crystal; space group; case; functional; remark; calculated direct band gap [eV]; experiment
Cu2ZnSnS4; I-4; -; vdW-DF-cx; -; 0.159; -
Al6PAs2Sb3; P3m1, no. 156; +1.5% biaxial strain in the (0001) plane; PBE0; -; 1.712; -
GaAl4BN6; P3m1, no. 156; -; HSE06; -; 4.774; -
barium calcium tungstate; Fm-3m, no. 225; +1.6% biaxial strain in the (001) plane; LDA; -; 2.775; unstrained Ba2CaWO6 (I4/m): band gap 3.6 eV (powder, diffuse reflectance)
Pb3ZrHf2O9; P4/mmm, no. 123; -; HSE06; -; 3.515; -
Mg2SnSiO6; R3; -; HSE06; -; 5.528; -
beta-Ga2Se3; Cc; -; PBE0@PBE; -; 2.498; band gap 2.28 eV (optical absorption edge)
layered alpha-lithium aluminate; -; +0.5% biaxial strain in the (11-20) plane; HSE06@PBE; -; 8.713; -
Cs2Tl2Br3Cl3; Fmm2, no. 42; -; HSE06@PBE; -; 1.682; -
Pb2SnTiO6; P21/c, no. 14; -; GGA-PBEsol; -; 1.526; -
RbLiPb2Cl6; P4/mmm, no. 123; -; HSE06@PBE; -; 2.233; -
ε-GaTe; P-6m2; -; PBE+D3(BJ); -; 0.436; GaTe (P63/mmc): smallest direct gap 1.45 eV (film, optical transmission)
α-lithium nitride; -; +1% biaxial strain in the (0001) plane; HSE06@PBE; -; 2.285; -
InBN2; Cmm2, no. 35; -; LDA; doubtful: the gap is so narrow that the bands may be crossed or inverted; 0.126; -
CdHgZn2Te4; R3m; -; vdW-DF-C09; -; 0.388; -
Au2GeS3; Cc, no. 9; -; GGA-PBEsol; -; 0.331; -